{"formula": "GaN", "sg": "P42/mnm", "case": "at 12 GPa", "xc": "PET-MAD-S 1.6 (machine-learned potential)", "volume [Å³/atom]": 11.2, "lab value": "GaN (P63mc) at ambient pressure: volume 11.52 Å³/atom (diffraction)"}
{"formula": "In5P3Sb2", "sg": "I-4m2", "xc": "DFT-r2SCAN", "volume [Å³/atom]": 29.3}